Compound & Space group & System & Theory & Remark & Result & experiment \\
\hline
Tl3AlGa2S3Se3 & Cm & - & PET-MAD-S 1.6+D3(BJ) (machine-learned potential) & - & volume 25.7 Å³ per atom & - \\
Na2BiSbTe4 & C2/m & - & PET-OMat-S (machine-learned potential) & - & shear modulus (Hill average) 14.87 GPa; Young's modulus (Hill average) 37.67 GPa; Poisson's ratio (Hill average) 0.267; longitudinal speed of sound in a polycrystal 2.896 km/s; transverse speed of sound in a polycrystal 1.634 km/s; elastic Debye temperature 168.6 K & - \\
Hf2ZrTiN4 & Cmmm & at a pressure of 4 GPa & PBEsol & - & theoretical band gap 0.00 eV & - \\
YScN2 & Imma & - & PET-OMat-S (machine-learned potential) & - & energy of formation -1.81 eV per atom & - \\
PbSnSeTe & P4/mmm & - & SCAN & - & volume 30.8 Å³ per atom & - \\
cubic STO & - & - & PBEsol & - & volume 11.8 Å³ per atom & volume 11.91 Å³/atom (diffraction) \\
In6AlN7 & C2/m & - & PBE & - & shear modulus (Hill average) 97.14 GPa; Young's modulus (Hill average) 243.4 GPa; Poisson's ratio (Hill average) 0.253; longitudinal speed of sound in a polycrystal 6.149 km/s; transverse speed of sound in a polycrystal 3.537 km/s; elastic Debye temperature 504.8 K & - \\
In4PAsSb2 & P3m1 & -1.5% biaxial strain in the (0001) plane & PBE & - & energy relative to the unstrained cell 4.302 meV/atom; mean in-plane stress, positive in tension -1.453 GPa & - \\
NaS & Pm-3m & - & PET-OMat-S (machine-learned potential) & - & energy relative to the P63/mmc structure 387.3 meV/atom & - \\
Ta3Nb5N8 & P3m1 & (0001) in-plane biaxial strain of -3% & PET-OMat-S (machine-learned potential) & - & energy relative to the unstrained cell 48.09 meV/atom; mean in-plane stress, positive in tension -24.26 GPa & - \\
SiCO4 & P2 & (001) in-plane biaxial strain of +4.5% & HSE06@PBE & - & theoretical smallest direct gap 8.089 eV & - \\
ZrSi5C6 & P3m1 & lattice parameters set to TiSi5C6 values & PBEsol & without LO-TO splitting & top optical phonon 969 cm⁻¹ & - \\
HfZrSe2Te2 & - & 2D form & PBE & - & work function 4.94 eV & - \\
D022 VNi3 & - & - & WC & - & density of states within about 0.2 eV of the Fermi level 0.697 states/eV per atom; mean Fermi velocity 2.630 10⁵ m/s & - \\
Li16TaNbP8O & R3 & (0001) in-plane biaxial strain of +1.5% & HSE06@PBE & doubtful: the k-points may have missed a band edge, or a crossing of bands & theoretical band gap 2.50 eV & - \\
Ti2N2O & Cmc21 & -2% uniaxial deformation along [001] & PBE & - & volume 16.5 Å³ per atom & - \\
Ga3Al3P4As2 & Pmm2 & - & HSE06@PBE & - & theoretical band gap 2.09 eV & - \\
Li8SeS3 & Pm-3m & - & PBE & - & energy of formation -1.33 eV per atom & - \\
alpha-quartz GeO2 & P3221 & - & LDA & doubtful & mean distance to the nearest neighbour 1.741 Å & - \\
TlGaSSe & P-6m2 & +1% uniaxial deformation along [11-20] & rVV10 & - & volume 27.3 Å³ per atom & - \\
CaAl2ZrO6 & R32 & at 4.5 GPa & PET-OMat-S (machine-learned potential) & - & volume 9.9 Å³ per atom & - \\
Zn2STe & P3m1 & - & HSE06+D3(BJ) & - & theoretical band gap 1.23 eV & ZnS0.5Te0.5 (alloy): band gap 2.36 eV \\
W3MoSe8 & Pmm2 & (010) in-plane biaxial strain of +1.5% & rev-vdW-DF2 & - & theoretical band gap 0.84 eV & - \\
Ni2Ge & P63/mmc & -1% biaxial strain in the (0001) plane & WC & - & density of states within about 0.2 eV of the Fermi level 0.605 states/eV per atom; energy relative to the unstrained cell 3.564 meV/atom; mean in-plane stress, positive in tension -5.266 GPa & - \\